DFT results

When V2SSe3 (P-3m1) is calculated with DFT (LDA), the net magnetic moment μ is 0.22 Bohr magnetons per atom.
We ran DFT (PBEsol) on NaCrO2 (C2/m) (+1.5% biaxial strain in the (001) plane) and found that its net magnetic moment μ is 0.00 Bohr magnetons per atom.
We ran BLYP on MgNiCr4O8 (F-43m) and found that its net magnetic moment μ is 0.94 Bohr magnetons per atom.
We ran WC on FeBrCl (P4/nmm) and found that its net magnetic moment μ is 1.33 Bohr magnetons per atom.
When VFe10Pd12C6 (F-43m) is calculated with DFT (PBE), the net magnetic moment μ is 0.57 Bohr magnetons per atom.
We ran DFT (r2SCAN) on YTiFe4 (F-43m) (remark: doubtful) and found that its net magnetic moment μ is 1.11 Bohr magnetons per atom.
When Fe2Co3Pt3 (P-4m2) (+1.6% biaxial strain in the (001) plane, other dimensions held) is calculated with DFT (PBE), the net magnetic moment μ is 1.55 Bohr magnetons per atom.
We ran PBE+U on BaLaNi2O5 (P4/mmm) and found that its net magnetic moment μ is 0.33 Bohr magnetons per atom.
We ran LAK on Sc2FeAlO6 (C2/m) (remark: doubtful) and found that its net magnetic moment μ is 0.46 Bohr magnetons per atom.
When Hg3V5O14 (P31m) is calculated with DFT (r2SCAN), the net magnetic moment μ is 0.12 Bohr magnetons per atom.
When SrRuO3 (Pnma) (under +3% shear between [010] and [001]) is calculated with DFT (PBEsol), the net magnetic moment μ is 0.38 Bohr magnetons per atom. Measurements on unstrained SrRuO3 (orthorhombic distorted perovskite (GdFeO3 type), Pnma) find a saturation moment per atom of 0.28 μB (high-field magnetization).
When Ba2MnSnO6 (P-3m1) (uniaxially strained by +1% along [0001]) is calculated with DFT (PBE), the net magnetic moment μ is 0.30 Bohr magnetons per atom.